DFT results

HSE run on zinc-blende CdTe in F-43m, (110) surface, 7.0 Å film finished: calculated band gap = 2.21 eV; vs experimental value: bulk CdTe (F-43m): band gap = 1.44 eV (298 K)
GGA-PBEsol run on ZrTiO4 in Pmc2_1, (110) face, 10.7 Å thick film finished: calculated band gap = 3.18 eV; vs experimental value: bulk ZrTiO4 (alloy, Pbcn): band gap = 3.65 eV (diffuse reflectance at room temperature)